DFT results

In4Al3P7 (space group R3m), neutral P-on-Al antisite defect (P_Al) (site 2 of 3), 42 atoms per supercell by HSE -> calculated width of the largest electronic gap close to E_F 0.845 eV, calculated electronic gap between occupied and empty levels 0.845 eV
CaMg2S3 (space group P-3m1), neutral Ca vacancy, 24-atom cell by PBEsol+U (remark: doubtful: the moment doesn't fit the electron count, so bands are partly filled on this k-mesh) -> calculated width of the largest electronic gap close to E_F 2.786 eV, calculated electronic gap between occupied and empty levels 0.000 eV
double perovskite LiLa2MoO6, substitutional N impurity at the O site (N_O) (site 2 of 3), sublattice concentration 1/24 by HISS (remark: doubtful: the cell may not be fully relaxed) -> calculated width of the largest electronic gap close to E_F 2.477 eV, calculated electronic gap between occupied and empty levels 2.477 eV
CdHgZn6Te8 (space group Cm) by r²SCAN -> calculated width of the largest electronic gap close to E_F 1.100 eV, calculated electronic gap between occupied and empty levels 1.100 eV
ZnIn6GeN8 (space group Pm), substitutional Al impurity at the In site (Al_In) (site 6 of 6), sublattice concentration 1/12 by HSE -> calculated width of the largest electronic gap close to E_F 1.056 eV, calculated electronic gap between occupied and empty levels 1.056 eV
Cd3ZnS3Se (space group Amm2), Au substituting for Cd (next to 2 S and 2 Se), 1 in 12 by RS-DDH -> calculated width of the largest electronic gap close to E_F 0.900 eV, calculated electronic gap between occupied and empty levels 0.598 eV, total spin magnetic moment of the cell 1 μB, largest on-site spin moment 0.225 μB
Y2InAlN4 (space group Pm), neutral N-site vacancy (V_N) (site 4 of 4), 32 atoms per supercell by HSE -> calculated width of the largest electronic gap close to E_F 0.886 eV, calculated electronic gap between occupied and empty levels 0.594 eV, total spin magnetic moment of the cell 1 μB, largest on-site spin moment 0.134 μB
GaVO4 (space group Cmcm), substitutional Sn impurity at the Ga site (Sn_Ga), sublattice concentration 1/6 by HSE -> calculated width of the largest electronic gap close to E_F 3.499 eV, calculated electronic gap between occupied and empty levels 0.577 eV, total spin magnetic moment of the cell 1 μB, largest on-site spin moment 0.387 μB
Sr2CuO2At (space group R-3m) by HSE -> calculated width of the largest electronic gap close to E_F 3.197 eV, calculated electronic gap between occupied and empty levels 3.197 eV
2H-WS2, substitutional Te impurity at the W site (Te_W), sublattice concentration 1/8 by SCAN+rVV10 -> calculated width of the largest electronic gap close to E_F 0.246 eV, calculated electronic gap between occupied and empty levels 0.107 eV; vs measured: undoped WS2 (P63/mmc): band gap 1.35 eV (indirect, bulk)
ZrI2, neutral I-site vacancy (V_I) (site 2 of 2) in a sheet, 36 atoms per supercell by sX-LDA (remark: doubtful) -> calculated width of the largest electronic gap close to E_F 0.307 eV, calculated electronic gap between occupied and empty levels 0.307 eV
MgCdZnSe3 (space group Imm2) by HSE -> calculated width of the largest electronic gap close to E_F 2.428 eV, calculated electronic gap between occupied and empty levels 2.428 eV
alpha-Si3N4, substitutional Ag impurity at the Si site (Ag_Si) (site 1 of 2), sublattice concentration 1/24 by DFT-LDA -> calculated width of the largest electronic gap close to E_F 3.234 eV, calculated electronic gap between occupied and empty levels 0.175 eV; vs measured: undoped Si3N4 (P31c): optical gap 5.6 eV (powder, diffuse reflectance edge)
SiC2N4 (space group Pn-3m) by GGA-PBEsol -> calculated width of the largest electronic gap close to E_F 4.228 eV, calculated electronic gap between occupied and empty levels 4.228 eV
RbSnSe2S (space group P-1) by HSE -> calculated width of the largest electronic gap close to E_F 2.113 eV, calculated electronic gap between occupied and empty levels 2.113 eV
In2Sn3S7 (space group P2_1/m), neutral S-site vacancy (V_S) (site 6 of 7), 48 atoms per supercell by HISS (remark: doubtful: the run may have ended in a false, metastable or unconverged electronic or spin state) -> calculated width of the largest electronic gap close to E_F 0.608 eV, calculated electronic gap between occupied and empty levels 0.000 eV
CaMnGe2O7 (space group C2), neutral Mn-on-Ge antisite defect (Mn_Ge), 33 atoms per supercell by DD-PBE0 -> calculated width of the largest electronic gap close to E_F 2.334 eV, calculated electronic gap between occupied and empty levels 2.334 eV, total spin magnetic moment of the cell 12 μB, largest on-site spin moment 2.765 μB
Na2Li2CaBi2 (space group R-3m), substitutional La impurity at the Ca site (La_Ca), La doping level: 25% by WC -> calculated width of the largest electronic gap close to E_F 0.392 eV, calculated electronic gap between occupied and empty levels 0.000 eV
Hf2SnS3Se3 (space group P3m1) by SCAN+rVV10 -> calculated width of the largest electronic gap close to E_F 0.483 eV, calculated electronic gap between occupied and empty levels 0.483 eV
Sr3ZnPtO6 (space group R-3c), substitutional Cu impurity at the Zn site (Cu_Zn), sublattice concentration 1/4 by HISS (remark: doubtful) -> calculated width of the largest electronic gap close to E_F 4.163 eV
half-Heusler TiPtGe (space group F-43m) by sX-LDA -> calculated width of the largest electronic gap close to E_F 1.002 eV, calculated electronic gap between occupied and empty levels 1.002 eV
La2CrO6 (space group C2/c), substitutional N impurity at the O site (N_O) (site 3 of 3), sublattice concentration 1/24 by HSE -> calculated width of the largest electronic gap close to E_F 2.396 eV, calculated electronic gap between occupied and empty levels 2.396 eV, total spin magnetic moment of the cell 1 μB, largest on-site spin moment 0.796 μB; vs measured: undoped La2CrO6 (C2/c): band gap 2.39 eV (powder, diffuse reflectance absorption edge)
Fr2LuAgBr6 (space group I4/mmm), substitutional S impurity at the Br site (S_Br), sublattice concentration 1/18 by HSE -> calculated width of the largest electronic gap close to E_F 3.382 eV, calculated electronic gap between occupied and empty levels 0.000 eV, total spin magnetic moment of the cell 1 μB, largest on-site spin moment 0.642 μB
Sc2MnTiO6 (space group R3) by HSE -> calculated width of the largest electronic gap close to E_F 3.647 eV, calculated electronic gap between occupied and empty levels 3.647 eV, largest on-site spin moment 4.314 μB
AgNCO (space group P2_1/m) by HISS -> calculated width of the largest electronic gap close to E_F 5.163 eV, calculated electronic gap between occupied and empty levels 5.163 eV
Na2AcYSe4 (space group P2/m), substitutional Cd impurity at the Na site (Cd_Na) (site 1 of 2), sublattice concentration 1/8 by GGA-PBEsol -> calculated width of the largest electronic gap close to E_F 1.790 eV, calculated electronic gap between occupied and empty levels 0.000 eV
SbAsTe3 (space group Pnma) by r2SCAN+rVV10 -> calculated width of the largest electronic gap close to E_F 0.594 eV, calculated electronic gap between occupied and empty levels 0.594 eV
Ge2Si (space group C2) by WC -> calculated width of the largest electronic gap close to E_F 0.673 eV, calculated electronic gap between occupied and empty levels 0.673 eV
Ba2LaTaO6 (space group C2/m), substitutional Ag impurity at the Ta site (Ag_Ta), sublattice concentration 1/4 by GGA-PBEsol -> calculated width of the largest electronic gap close to E_F 1.934 eV, calculated electronic gap between occupied and empty levels 0.750 eV
Ag3Bi3ZrS8 (space group R-3m), neutral Ag-on-S antisite (5-fold site), 30-atom cell by HSE -> calculated width of the largest electronic gap close to E_F 1.041 eV, calculated electronic gap between occupied and empty levels 0.000 eV
Sn3S3Se2Te (space group P1), Sb substituting for Te, 1 in 4 by HSE06+D3(BJ) -> calculated width of the largest electronic gap close to E_F 0.490 eV, calculated electronic gap between occupied and empty levels 0.000 eV
CaPb4S5 (space group I4/m), neutral H interstitial, 40-atom cell by vdW-DF3-opt1 -> calculated width of the largest electronic gap close to E_F 1.066 eV, calculated electronic gap between occupied and empty levels 0.000 eV